Compound, Symmetry, Functional, Formation energy [eV/atom], measured
MgInGaSe4, I-4, r²SCAN+rVV10, -0.92, -
CsLi4BrCl4, Amm2, r2SCAN meta-GGA, -2.05, -
SrCa3Pt, Pm-3m, r2SCAN meta-GGA, -0.48, -
Pt3Au4Sn7, R-3m, r²SCAN+rVV10, -0.31, -
PbCd(CO3)2, R-3, r2SCAN meta-GGA, -1.48, -
HoTl2In5, P4/mmm, r2SCAN meta-GGA, -0.22, -
Mo3Zn2C, P4132, r2SCAN meta-GGA, -0.07, -
Rb4(N3)3I, I4/mmm, r²SCAN+rVV10, -0.43, -
(HBr)(HI)3, R3, r²SCAN+rVV10, -0.04, -
Cd2(O2)F2, P21/c, r2SCAN meta-GGA, -1.57, -
Gd2NF3, P-4m2, r2SCAN meta-GGA, -3.46, -
ZnBe2Br6, Pmm2, rev-vdW-DF2, -0.96, -
BeIBr, P3m1, rev-vdW-DF2, -0.51, -
BaHg(SCN)4, I-4, r2SCAN meta-GGA, -0.16, -
ScAu2, I4/mmm, r2SCAN meta-GGA, -0.87, "formation enthalpy -250.2 kJ/mol, or -0.8644 eV/atom (high-temperature direct synthesis calorimetry)"
ScZr2C, P63/mmc, r2SCAN meta-GGA, -0.52, -
Li2Ni2TiO5, C2, r²SCAN+U, -2.20, -
NaPdSn, Pnma, r2SCAN meta-GGA, -0.42, -
CsPd3HgS2, R-3m, r2SCAN meta-GGA, -0.60, -
Cs2SnF6, P-3m1, HSE06 hybrid DFT, -2.86, -
MgCuGe, P4/nmm, DFT (PBEsol), -0.21, -
Ca3Zn2, P4/mbm, r2SCAN meta-GGA, -0.20, -
Fe2Se3, Cc, r2SCAN meta-GGA, -0.31, -
Ti2PdSb3, P-4m2, r2SCAN meta-GGA, -0.44, -
CsVF6, R-3, r2SCAN meta-GGA, -3.11, -
RbYHgS3, P21/m, r²SCAN+rVV10, -1.44, -
LuRhPdGe2, I-4m2, r2SCAN meta-GGA, -0.77, -
SbTe3, P-3m1, optB86b-vdW, -0.04, -
KAuMoO4, Cmcm, r²SCAN+rVV10, -1.62, -
SnO2, Pnma, r²SCAN+rVV10, -1.84, SnO2 (P42/mnm): formation enthalpy -577.6 kJ/mol (298 K)
CuHgSeCl, Pbam, r2SCAN meta-GGA, -0.47, -
NaCl-type AgI, -, r²SCAN+rVV10, -0.26, "AgI (iodargyrite, P63mc): formation enthalpy -0.32 eV/atom (298 K)"